Computed values

formula & space group & system & functional & result & experimental value \\
\hline
tetragonal InO (indium(II) oxide) & P4$_{1}$2$_{1}$2 & - & DFT (PBEsol) & compression modulus 60 GPa & - \\
C10H12N2O8S2 & P-1 & -1% biaxial strain in the (001) plane & HSE06+D3 & calculated E$_{gap}$ 5.13 eV & - \\
2H-niobium(IV) selenide & - & - & rVV10 & average volume per atom 23.0 A^3/atom & volume = 21.44 Å³/atom (diffraction) \\
CaEuFe4Si4 & Cmmm & -3% biaxial strain in the (010) plane, other dimensions held & PBEsol+SOC & largest local magnetic moment (spin contribution) 6.295 Bohr magnetons; largest absolute orbital contribution to an atom's magnetic moment 0.522 Bohr magnetons & - \\
V3Ru4Zn & R-3m & - & PET-OMat-S (machine-learned potential) & Hill-averaged shear modulus G$_{H}$ 98.04 GPa; E$_{Hill}$ 256.8 GPa; C$_{11}$ 366.6 GPa; C$_{12}$ 160.6 GPa; C$_{13}$ 149.9 GPa; C$_{33}$ 369.7 GPa & - \\
CoGaAl2 & Cmcm & -1% biaxial strain in the (010) plane & PET-OMat-S (machine-learned potential) & average volume per atom 14.2 A^3/atom & - \\
monoclinic ordered GaSe$_{0.5}$S$_{0.5}$ & P2$_{1}$/m & - & PET-OMAD-S+D3(BJ) (machine-learned potential) & E$_{form}$ -0.62 eV per atom & - \\
rhombohedral B$_{5}$P$_{2}$As$_{2}$Sb & R3m & - & DFT-LDA & calculated minimum direct energy gap 1.900 eV & - \\